Simulation summary

Rh7Cd in Fm-3m by PET-OMat-S (machine-learned potential) -> lowest zone-center optical phonon frequency (negative if imaginary) 88.78 cm⁻¹
GeBi2Se2Te2 in R-3m, at 4 GPa by DFT-PBEsol -> mean atomic volume 25.5 Å3/atom
TaNb2Mo3 in P2/m, ε_biax = -1.5% in the (001) plane, all other strains zero by PET-MAD-S 1.6 (machine-learned potential) -> energy difference ΔE with respect to the unstrained lattice 8.118 meV per atom, mean in-plane stress σ_∥ (positive = tensile) -5.240 GPa
HfO2 in Pca21 by DFT-PBEsol -> Debye temperature from elastic constants 498.8 K; vs lab value: HfO2 (P21/c): Debye temperature = 484 K (polycrystal, from elastic constants, from sonic-resonance elastic moduli)
C18H8N4O2 in C2/m, at 4 GPa by DFT (LDA) -> m_h* (harmonic average over directions) 1.413 m_e
TiGe2 (titanium digermanide) in I4/mmm by DFT-HSE06 -> calculated bandgap energy 0.00 eV; vs lab value: TiGe2 (Fddd): band gap = 0 eV (metallic, no gap)
CClN in I4mm, at 1.5 GPa by rVV10 -> m_h* (harmonic average over directions) 1.323 m_e, elastic constant C11 15.80 GPa, elastic constant C12 21.11 GPa, elastic constant C13 5.61 GPa, elastic constant C33 96.05 GPa
La4Tl3 in R-3 by DFT-PBEsol -> calculated bandgap energy 0.00 eV